Computed values

Ga2O3 (Pbcn, no. 60), uniaxial strain ε = +1% along [001]; r²SCAN+rVV10; volume: 9.4 Å³/atom [experimental value: unstrained Ga2O3 (C2/m): volume = 10.44 Å³/atom (273 K, diffraction)]